Calculated properties

Formula	Space group	System	Method	Remark	Result	measured
hexagonal Hf-Zr compound HfZr	P-6m2	-	GGA-PBE	-	lattice constant a 3.218 Å; c 5.124 Å; mass density 9.749 g/cm^3; mean nearest-neighbour (NN) spacing 3.165 Å; shortest center-to-vertex distance in the Zr coordination polyhedron 3.165 Å; longest Zr–neighbour distance in the first coordination sphere 3.218 Å	-
Zn4SiGe3N8	P1	-	r²SCAN	-	calculated band gap 2.42 eV	-
C16 Zr2Ni	I4/mcm	biaxial ε∥ = +0.8%, (001) plane	BLYP	-	density of electronic states g(E) within roughly 0.2 eV on either side of the Fermi level 1.189 states/eV per atom; elastic strain energy 1.352 meV per atom; direction-averaged in-plane stress σip (positive for tension) 1.275 GPa	-
SiO2	Pccn	+1.6% biaxial strain in the (100) plane	Tersoff (force field)	-	elastic strain energy 3.013 meV per atom; direction-averaged in-plane stress σip (positive for tension) 2.032 GPa	-
rhombohedral AgCuCl2 (silver copper chloride)	R-3m	-	r2SCANh	doubtful: the step to a band edge, which was taken from another method's bands, may not hold here	calculated Eg^dir 1.547 eV	-
cubic Pd-Co-Ni compound PdCoNi2	F-43m	-	BLYP	-	magnetic moment 0.85 μB per atom	-
orthorhombic WNbSi2 (tungsten niobium silicide)	Pmc21	-	GGA-PBE	-	enthalpy of formation -0.27 eV/atom	-
orthorhombic Ba-Al-Sn compound Ba3Al2Sn2	Immm	-	MS2	doubtful: it includes the strain energy of another functional's geometry	enthalpy of formation -0.60 eV/atom	-
Ba2NbTiO6	P4/mmm	+1% biaxial strain in the (110) plane	SCAN	-	calculated band gap 0.00 eV	-
In3P2As	Imm2	-	r2SCAN+D3(BJ)	doubtful: it includes the strain energy of another functional's geometry	enthalpy of formation -0.37 eV/atom	-
rhombohedral TiTaSi2 (titanium tantalum silicide)	R-3m	-	GGA-PBE	-	orientationally averaged ρλ figure of merit 11.92 10⁻¹⁶ Ω m²; product of resistivity and electron mean free path in the ab plane 11.45 10⁻¹⁶ Ω m²; product of resistivity and electron mean free path along the c direction 12.99 10⁻¹⁶ Ω m²; Poisson's ratio (Voigt–Reuss–Hill average) 0.344; longitudinal sound speed in the polycrystalline material 5.289 km/s; polycrystalline transverse sound velocity 2.578 km/s	-
orthorhombic HfZrCN	Pmm2	-	r²SCAN	-	density of electronic states g(E) within roughly 0.4 eV on either side of the Fermi level 0.342 states/eV per atom	-
orthorhombic Ga3AlAs3Sb	Pmm2	-	LDA	-	compression modulus 69 GPa	-
orthorhombic In2Al3P2As3	Imm2	-	PET-MAD-S 1.6 (machine-learned potential)	-	polycrystalline shear modulus in the Voigt-Reuss-Hill approximation 35.57 GPa; Young's modulus E in the Hill approximation 90.58 GPa; Poisson's ratio (Voigt–Reuss–Hill average) 0.273; empirically predicted hardness HV 5.371 GPa; longitudinal sound speed in the polycrystalline material 5.248 km/s; polycrystalline transverse sound velocity 2.931 km/s	-
perovskite-type rubidium niobate	Amm2	-4.5% biaxial strain in (001), no Poisson relaxation	GGA-PBEsol	-	static dielectric constant ε0 25.7	unstrained RbNbO3 (Amm2): static permittivity = 76 (powder, 200 K, dielectric measurement)
cubic Na3LiI4 (sodium lithium iodide)	P-43m	-	LDA	-	atomic volume 38.0 Å³ per atom	-
monoclinic NaLiMo2O4 (sodium lithium molybdenum oxide)	C2/m	-	GGA-PBEsol	doubtful	density of electronic states g(E) within roughly 0.2 eV on either side of the Fermi level 0.113 states/eV per atom	-
TlI	-	sheet, +1.5% biaxial strain in its plane	PBE0@PBE	-	valence band maximum below the vacuum level 6.17 eV	-
RbAgCl2	P-3m1	-	r²SCAN	-	directionally averaged hole effective mass (harmonic mean) 1.536 mₑ	-
orthorhombic AlGaN2 (aluminum gallium nitride)	Pmma	-	LDA	-	calculated Eg^dir 1.920 eV	-
tetragonal HfTa3NbC5 (hafnium tantalum niobium carbide)	I4mm	-	SevenNet-l3i5 (machine-learned potential)	-	elastic tensor component C44 125.4 GPa	-
CrI3	-	sheet	SevenNet-0 (machine-learned potential)	-	enthalpy of formation -0.61 eV/atom	-
monoclinic Cu-Zn compound Cu7Zn	P2/m	uniaxially strained by -2% along [100]	GGA-PBEsol	doubtful	elastic strain energy 2.430 meV per atom	-
orthorhombic HfNb3O8 (hafnium niobium oxide)	Immm	biaxial ε∥ = -2.4%, (001) plane	GGA-PBE	-	density of electronic states g(E) within roughly 0.4 eV on either side of the Fermi level 0.425 states/eV per atom	-
zincblende germanium carbide	-	-	GW (G₀W₀@PBEsol)	-	calculated band gap 2.32 eV	-
cubic Fe-Co compound FeCo3	Pm-3m	-	r²SCAN	-	density of electronic states g(E) within roughly 0.2 eV on either side of the Fermi level 0.587 states/eV per atom; degree of spin polarisation around EF -57.91 %; largest local magnetic moment (spin contribution) 2.870 μ_B	-
orthorhombic Ru-Rh-Ni-Al compound RuRh2Ni3Al6	Pmm2	-	AM05	-	enthalpy of formation -0.81 eV/atom	-
tetragonal ScNbC2 (scandium niobium carbide)	P4/mmm	-	GGA-PBE	-	calculated band gap 0.00 eV	-
cubic Ge5SiN8	F-43m	-	PET-MAD-S 1.6+D3(BJ) (machine-learned potential)	-	enthalpy of formation -0.29 eV/atom	-
rock-salt PbSe	Fm-3m	+1.6% biaxial strain in the (001) plane	GGA-PBE	without LO-TO splitting	highest-frequency Γ mode without LO–TO splitting 35 cm^-1	unstrained PbSe (NaCl type, Fm-3m): zone-centre TO phonon = 44 cm⁻¹ (77 K)
Ni3Cu3Al2	Pmm2	-	r²SCAN	-	density of electronic states g(E) within roughly 0.2 eV on either side of the Fermi level 0.467 states/eV per atom	-
monoclinic SnSi2O6	C2	-	CHGNet 0.3.0 (machine-learned potential)	-	atomic volume 15.7 Å³ per atom	-